compound, space group, system, theory, result, lab value
magnesium cadmium zinc oxide MgCdZn6O8, Pm, -, r2SCAN, atomic volume 12.4 Å3/atom, -
Li-La-Bi compound Li3LaBi2, -, "slab cut parallel to the (10-10) plane, about 12 Å thick, with In for the outermost Li", RPBE, calculated band gap 0.00 eV, -
tungsten molybdenum sulfide W3MoS8, P-6m2, "indium at the tungsten position (site 2 of 2), 1 in 12", PBE+D3(BJ), calculated largest spacing between adjacent energy levels near the Fermi level 0.237 eV; calculated energy of the lowest unoccupied state relative to the highest occupied state 0.000 eV, "Mo0.25W0.75S2 (alloy, P63/mmc): optical gap 1.9 eV (1 layer, reflectance contrast at room temperature)"
GaAlNP (11-20), P3m1, 8.7 Å film, HSE03, ionisation energy 5.30 eV, -
molybdenum(IV) sulfide (MoS2), -, two-dimensional structure, HSE06, ionisation energy 6.40 eV, -
indium scandium oxide InScO3, C2/m, -, PBE, conduction-band effective mass 0.41 mₑ, -
Th2SiGe (010), Pmc2_1, 5.9 Å film, PBEsol, electron work function 3.27 eV, -
γ-tellurium(IV) oxide, P2_12_12_1, -, MACE-MPA-0 (machine-learned potential), atomic volume 17.0 Å3/atom, volume 15.23 Å³/atom (diffraction)